Within SevenNet-l3i5 (machine-learned potential), Co2Si (dicobalt silicide) (Fm-3m) (remark: without LO-TO splitting) is found to have a highest zone-center phonon frequency of 456 cm-1. GaSb (gallium(III) antimonide) (P4/mmm) (under 6 GPa pressure) was studied in GGA-PBEsol (remark: without LO-TO splitting), where its highest zone-center phonon frequency equals 137 cm-1. Measurements on GaSb (zinc blende, F-43m) at ambient pressure find a highest zone-centre phonon of 225.6 cm⁻¹ (Raman scattering). Within PET-MAD-S 1.6 (machine-learned potential), an atomically thin sheet of TiS2 (titanium(IV) sulfide) (remark: without LO-TO splitting) is found to have a highest zone-center phonon frequency of 403 cm-1. TaP (tantalum monophosphide) (P-6m2) was studied in GGA-PBEsol (remark: without LO-TO splitting), where its highest zone-center phonon frequency equals 368 cm-1. As measured, TaP (I41md) has a highest zone-centre phonon of 411 cm⁻¹ (single crystal, Raman at room temperature). Within GGA-PBEsol, AlBNAs (R3m) (-2.25% biaxial strain in the (10-10) plane) (remark: without LO-TO splitting) is found to have a highest zone-center phonon frequency of 891 cm-1. Within SevenNet-l3i5 (machine-learned potential), In2O (indium(I) oxide) (Pn-3m) (remark: without LO-TO splitting) is found to have a highest zone-center phonon frequency of 234 cm-1. Within GFN1-xTB (tight binding), Ga4PAs2Sb (P3m1) (remark: without LO-TO splitting) is found to have a highest zone-center phonon frequency of 325 cm-1. Within MACE-MPA-0 (machine-learned potential), thallium indium sulfide-III (remark: without LO-TO splitting) is found to have a highest zone-center phonon frequency of 285 cm-1. wurtzite boron monoarsenide was studied in GFN1-xTB (tight binding) (remark: without LO-TO splitting), where its highest zone-center phonon frequency equals 709 cm-1. Experiment gives BAs (zinc blende, F-43m) a highest zone-centre phonon of 697.7 cm⁻¹ (single crystal, Raman spectroscopy). Within MACE-MPA-0 (machine-learned potential), Pb2ZrSnO6 (Fm-3m) (remark: without LO-TO splitting) is found to have a highest zone-center phonon frequency of 757 cm-1. PtTaTe4 (C2/m) was studied in rev-vdW-DF2 (remark: without LO-TO splitting), where its highest zone-center phonon frequency equals 163 cm-1. Within GGA-PBE, AlAgTi (P3m1) (remark: without LO-TO splitting) is found to have a highest zone-center phonon frequency of 283 cm-1. Al4Se3S (P3m1) (+1% [11-20] uniaxial strain) was studied in PBE+D3(BJ) (remark: without LO-TO splitting), where its highest zone-center phonon frequency equals 469 cm-1. SnPbF2Br2 (P4mm) was studied in DFT-LDA (remark: without LO-TO splitting), where its highest zone-center phonon frequency equals 268 cm-1. ZrSiO4 (zirconium orthosilicate) (F-43m) (keeping the GeSiO4 lattice) was studied in GGA-PBEsol (remark: without LO-TO splitting), where its highest zone-center phonon frequency equals 1402 cm-1. Experimentally, unstrained ZrSiO4 (zircon, tetragonal, I41/amd) has a highest zone-centre phonon of 1008 cm⁻¹ (Raman spectroscopy). Within MACE-MPA-0 (machine-learned potential), rock-salt lithium bromide (Fm-3m) (remark: without LO-TO splitting) is found to have a highest zone-center phonon frequency of 136 cm-1. When LiBr (Fm-3m) is measured, the highest zone-centre phonon is 170 cm⁻¹ (film, far-infrared transmission). Within DFT-LDA, cobalt blue (CoAl2O4) (remark: not the ground state; without LO-TO splitting) is found to have a highest zone-center phonon frequency of 780 cm-1. In the lab, it shows a highest zone-centre phonon of 751 cm⁻¹ (powder, Raman). WO3 (Pm-3m) was studied in PET-OMAD-S (machine-learned potential) (remark: without LO-TO splitting), where its highest zone-center phonon frequency equals 582 cm-1. Within GGA-PBEsol, ReVSr2O6 (Fm-3m) (remark: without LO-TO splitting) is found to have a highest zone-center phonon frequency of 734 cm-1. Within GGA-PBEsol, MgNa2C2O6 (R-3) (remark: without LO-TO splitting) is found to have a highest zone-center phonon frequency of 1438 cm-1. Within r²SCAN+D3(BJ), Al4P3As (R3m) (remark: without LO-TO splitting) is found to have a highest zone-center phonon frequency of 473 cm-1. ZrV6N7 (R-3) was studied in PET-OMat-S (machine-learned potential) (remark: without LO-TO splitting), where its highest zone-center phonon frequency equals 667 cm-1. Within GFN1-xTB (tight binding), zinc-blende GaAs (F-43m) (remark: without LO-TO splitting) is found to have a highest zone-center phonon frequency of 213 cm-1. In experiments on GaAs (F-43m), the highest zone-centre phonon is 267.5 cm⁻¹ (zone-centre TO phonon). Within PBE+D3(BJ), In2SeS (P-3m1) (-3% equibiaxial strain in (0001)) (remark: without LO-TO splitting) is found to have a highest zone-center phonon frequency of 293 cm-1. AlGaIn2N4 (P-4m2) was studied in r²SCAN (remark: without LO-TO splitting), where its highest zone-center phonon frequency equals 699 cm-1. Within SevenNet-0 (machine-learned potential), NbZr2TiO8 (I-4) (remark: without LO-TO splitting) is found to have a highest zone-center phonon frequency of 617 cm-1. 4H-zinc(II) sulfide (P6_3mc) was studied in GGA-PBEsol (remark: without LO-TO splitting), where its highest zone-center phonon frequency equals 338 cm-1. As measured, ZnS (F-43m) has a highest zone-centre phonon of 277.5 cm⁻¹ (16 K, Raman scattering). Within PET-OMAD-S (machine-learned potential), Al2GaAs3 (Cc) (remark: without LO-TO splitting) is found to have a highest zone-center phonon frequency of 349 cm-1. Within PET-OMat-S (machine-learned potential), IrFeCeP2 (I-4m2) (remark: without LO-TO splitting) is found to have a highest zone-center phonon frequency of 358 cm-1. Cd2TeSe (P-4m2) (-3% biaxial strain in the (001) plane) was studied in bond-order (force field) (remark: without LO-TO splitting), where its highest zone-center phonon frequency equals 225 cm-1. SnGa4SiO10 (Amm2) was studied in GGA-PBEsol (remark: without LO-TO splitting), where its highest zone-center phonon frequency equals 847 cm-1. GaCaGeH (P3m1) (-1% equibiaxial strain in (0001)) was studied in GGA-PBE (remark: without LO-TO splitting), where its highest zone-center phonon frequency equals 1149 cm-1.